crystal & symmetry & case & method & remark & net magnetic moment μ [μB/atom] & experimental value \\
\hline
CoPdSi (cobalt palladium silicide) & F$\bar{4}$3m & on the lattice of IrPdSi & LDA+SOC & - & 0.00 & - \\
L10 NiFe & P4/mmm & +0.5% biaxial strain in the (110) plane & hybrid DFT (HSE06) & doubtful: it relaxed to a cell whose proportions differ from the given one's by over 8% & 2.06 & unstrained Fe0.5Ni0.5 (alloy, Fm-3m): saturation moment per atom = 1.69 μB (experimental value quoted from Swartzendruber et al.) \\
MgVO$_{2}$ (magnesium vanadium oxide) & C2/m & -1% uniaxial strain along [100] & hybrid DFT (HSE06) & - & 0.00 & - \\
Mn$_{2}$Ge (manganese germanide) & P6$_{3}$/mmc & +1% biaxial strain in the (0001) plane, other dimensions held & r²SCAN+rVV10 & - & 2.16 & - \\
full-Heusler MnCo$_{2}$Si & - & +4.5% biaxial strain in the (110) plane, other dimensions held & DFT (r2SCAN) & - & 1.25 & unstrained MnCo2Si (Fm-3m): saturation moment per atom = 1.225 μB \\
VFeIrPt & Pmmm & - & WC & doubtful & 0.37 & - \\
Ta-Ti-Fe compound TaTiFe$_{4}$ & F$\bar{4}$3m & - & DFT-LDA & - & 0.84 & - \\
VSn$_{2}$I$_{6}$ (vanadium tin iodide) & C2/m & - & PBEsol+SOC & - & 0.33 & - \\